First-principles data

compound; space group; case; experiment; method; remark; formation energy [eV/atom]
Sn2Ir2ZrHf; Pmn21; -; -; GGA-PBEsol; -; -0.6
Hf3Zr2WSi6C12; P31m; -; -; r²SCAN; -; -0.1
Al5PtIr4; P4/mmm; -; -; HSE; doubtful: it includes the strain energy of another functional's geometry; -1.1
filled Re3B-type V3PN; -; -; -; PET-MAD-S 1.6 (machine-learned potential); -; -1.1
L12 Rh3Sc; -; -; formation enthalpy = -206.8 kJ/mol (powder, direct synthesis calorimetry); r²SCAN+SOC; -; -0.7
ZnNaK2F6; Fm-3m; -; -; r²SCAN; -; -2.6
Sn3Ti2SSe9; Cm; isolated sheet, 1-layer; -; HSE06+D3(BJ); doubtful: it includes the strain energy of another functional's geometry; -0.5
Ga4In3AlP6Sb2; Pm; -; -; r²SCAN; -; -0.4
AlGa2N2P; Imm2; -; -; r²SCAN+SOC; doubtful: it includes the strain energy of another functional's geometry; -0.6
SnCaBa; Pnma; -; -; HSE; -; -0.8
SnRhIrSc3; I4/mmm; -; -; r²SCAN; -; -0.9
Ga3Rh2RuSc3; P-62m; -; -; GGA-PBEsol; -; -0.8
Sc3CaLi4; Cmmm; -; -; HSE; -; 0.2
IrRu4; R-3m; -; -; HSE; doubtful: it includes the strain energy of another functional's geometry; 0.1
BiCd2SbO6; R3; -; -; SevenNet-l3i5 (machine-learned potential); -; -1.2
GaAl2Sb3; Cc; -; -; HSE; -; -0.3
Hf2Co4Si3Ge; Amm2; -; -; HSE; -; -0.5
WTaGe; P-62m; -; -; r²SCAN; -; -0.2
bismuth tungsten oxide (Bi2WO6); Aea2; -; Bi2WO6 (Pca21): formation enthalpy = -1441 kJ/mol, or -1.659 eV/atom (oxide-melt solution calorimetry); optB88-vdW; doubtful: it includes the strain energy of another functional's geometry; -2.0
GaInSe3; C2/m; isolated sheet, 1-layer; -; r²SCAN; doubtful: it includes the strain energy of another functional's geometry; -0.6
ZnCd5S4TeSe; Pm; -; -; PET-OMat-S (machine-learned potential); -; -0.6
Ag3Y3Si2Ge; P-62m; -; -; MS-PBEl; doubtful: it includes the strain energy of another functional's geometry; -0.7
Y4N2STe2; C2/m; -; -; PET-MAD-S 1.6 (machine-learned potential); -; -2.0
Li4Ge2S5O; Cm; -; -; GGA-PBEsol; -; -1.0
MnTe4; P4/mcc; -; -; HSE; "not the ground state; doubtful: it includes the strain energy of another functional's geometry"; 0.0
ZrS2Br2; C2/m; -; -; LDA; doubtful: it includes the strain energy of another functional's geometry; -1.6
Sn2KSe4; Cm; -; -; HSE; -; -0.7
Ag12Sn3Sb; Fmm2; -; -; GAM; doubtful: it includes the strain energy of another functional's geometry; 0.0
InGa3Sb4; Pm-3m; -; -; GGA-PBEsol; -; 0.0
Cu21IrAg2; P2/m; -; -; HSE; -; 0.1
SnCa3Se4; P4/mmm; -; -; r²SCAN+SOC; -; -1.8
Ta2TiSi4Ge2; P1; -; -; r²SCAN; -; -0.4